DFT results

compound	space group	system	measured	functional	remark	result
MoTaTe4	P-6m2	-	-	rVV10	-	density of states at the Fermi energy 0.659 states/eV per atom
Ge₂Sb₂O₅	P3̄m1	-	-	DFT-PBEsol	-	density of states at the Fermi energy 0.105 states/eV per atom
CuSbH4	Cmmm	-	-	DFT (LDA)	-	density of states at the Fermi energy 0.210 states/eV per atom
fcc Ti	-	-	-	revPBE	-	density of states at the Fermi energy 1.772 states/eV per atom; average band velocity magnitude at E_F 3.294 10⁵ m/s; energy relative to the P6/mmm phase 60.05 meV atom⁻¹
MnCoF4	Cmmm	-0.8% uniaxial strain along [100]	-	DFT-PBEsol	-	density of states at the Fermi energy 0.372 states/eV per atom; spin polarisation of the electronic states near the Fermi level 100 %; largest on-site spin moment 4.478 Bohr magnetons; strain energy per atom 0.531 meV atom⁻¹; uniaxial stress σ (positive in tension) -1.109 GPa
La₂TiBiO₆	P4/mmm	pressure: 5 GPa	-	DFT-PBEsol	-	density of states at the Fermi energy 0.541 states/eV per atom
Sr2RuPbO6	I4/m	-	-	WC	-	density of states at the Fermi energy 0.226 states/eV per atom; spin polarisation of the electronic states near the Fermi level -52.13 %; largest on-site spin moment 1.459 Bohr magnetons
PdCu₃	Pm3̄m	using the AuCu₃ cell parameters	-	LDA+SOC	doubtful	density of states at the Fermi energy 0.433 states/eV per atom; average band velocity magnitude at E_F 6.322 10⁵ m/s
ordered NiGe₀.₅Si₀.₅	Pmc2₁	-	-	DFT-PBEsol	-	density of states at the Fermi energy 0.282 states/eV per atom
fluorite-type CoSi₂	Fm3̄m	-	Young's modulus 160 GPa, C11 225 GPa (single crystal, 298 K, ultrasonic), C12 138 GPa (single crystal, 298 K, ultrasonic)	DFT-PBE	-	density of states at the Fermi energy 0.352 states/eV per atom; average band velocity magnitude at E_F 7.330 10⁵ m/s; Hill shear modulus 64.42 GPa; polycrystalline Young's modulus (Hill) 172.5 GPa; stiffness matrix element C11 235.7 GPa; stiffness matrix element C12 150.2 GPa
alpha-Ti₃Au	Pm3̄m	-	-	DFT-PBE	-	density of states at the Fermi energy 1.865 states/eV per atom; Hill shear modulus 30.52 GPa; polycrystalline Young's modulus (Hill) 85.11 GPa; stiffness matrix element C11 165.7 GPa; stiffness matrix element C12 118.7 GPa; stiffness matrix element C44 36.36 GPa
L10 NiFe	P4/mmm	at 5 GPa	NiFe (alloy, Fm-3m) at ambient pressure: ordered moment 2.6 μB (for Fe, neutron diffuse scattering)	DFT-PBE	-	density of states at the Fermi energy 0.595 states/eV per atom; average band velocity magnitude at E_F 4.805 10⁵ m/s; spin polarisation of the electronic states near the Fermi level -24.53 %; largest on-site spin moment 2.513 Bohr magnetons